Within LDA, monoclinic SnMoTe₄ (P2/m) is found to have a volume of 27.8 A^3/atom.
trigonal Y₂Al₃BN₆ (P3m1) was studied in MACE-MPA-0 (machine-learned potential), where its volume equals 12.4 A^3/atom.
Within r²SCAN, orthorhombic KScZr₂O₆ (Amm2) is found to have a volume of 14.1 A^3/atom.
Within LDA, tetragonal Hf₂Pd (I4/mmm) (remark: doubtful: the cell isn't fully relaxed) is found to have a volume of 18.3 A^3/atom. Experimentally, Hf2Pd (I4/mmm) has a volume of 19.48 Å³/atom (diffraction).
Within r²SCAN, hexagonal Ge₃Si (P6̄m2) (uniaxial strain ε = +1.5% along [0001]) is found to have a volume of 22.2 A^3/atom.
Within GGA-PBE, tetragonal Ba₂ZrTiO₆ (P4/mmm) ((110)-plane biaxial strain: -2%) is found to have a volume of 13.8 A^3/atom.
Within r²SCAN, TlAlTe2 (I4/mcm) is found to have a volume of 32.0 A^3/atom.
tetragonal MnO₂ (P4₂nm) was studied in PET-OMat-S (machine-learned potential), where its volume equals 9.8 A^3/atom. In experiments on MnO2 (P42/mnm), the volume is 9.21 Å³/atom (diffraction).
trigonal W₂SeTe₃ (P3̄m1) was studied in PBE+D3(BJ), where its volume equals 23.0 A^3/atom.
tetragonal Au₃Se₂ (P4mm) was studied in GGA-PBEsol, where its volume equals 20.6 A^3/atom.
Within GGA-PBE, rhombohedral V₃InO₆ (R3) (spin polarisation off) is found to have a volume of 22.7 A^3/atom.
Within rev-vdW-DF2, monoclinic Nb₂TiPdSi₄ (Pm) is found to have a volume of 15.2 A^3/atom.
Within PET-MAD-S 1.6 (machine-learned potential), monoclinic Nb₃WO₈ (P2/m) ((001)-plane biaxial strain: +2%) is found to have a volume of 11.7 A^3/atom.
2H-CuGaO2 (P63/mmc) was studied in GGA-PBE, where its volume equals 11.4 A^3/atom. When CuGaO2 (R-3m) is measured, the volume is 11.32 Å³/atom (diffraction).
monoclinic WTi₂VO₈ (C2/m) ((010)-plane biaxial strain: -0.5%) was studied in PET-OMat-S (machine-learned potential), where its volume equals 11.0 A^3/atom.
Within vdW-DF-cx, B2 BaS is found to have a volume of 27.6 A^3/atom. In experiments on BaS (Fm-3m), the volume is 32.58 Å³/atom (diffraction).
Within rVV10, W3MoTe8 (P-6m2) is found to have a volume of 26.6 A^3/atom.
Within MACE-MPA-0 (machine-learned potential), La2Au4AgPb (R-3m) is found to have a volume of 24.1 A^3/atom.
Within PET-OMat-S (machine-learned potential), orthorhombic PdPtTe₂ (Pmmm) (uniaxial strain ε = -1.5% along [001]) is found to have a volume of 27.5 A^3/atom.
Within GGA-PBEsol, orthorhombic SiGe₉ (Imm2) is found to have a volume of 22.7 A^3/atom.
AlInGa2O6 (P-3m1) (+1% biaxial strain in the (0001) plane) was studied in GGA-PBEsol, where its volume equals 10.8 A^3/atom.
hexagonal SbTaBi₂Cl₂ (P6̄m2) was studied in PBE+D3(BJ), where its volume equals 23.9 A^3/atom.
cubic RbKAu₂ (Fm3̄m) (at 4 GPa) was studied in GGA-PBE, where its volume equals 28.6 A^3/atom.
Within GGA-PBEsol, trigonal LaIn₂N₃ (P3̄m1) (P3m1 ordering, 33% unlike pairs) is found to have a volume of 14.3 A^3/atom.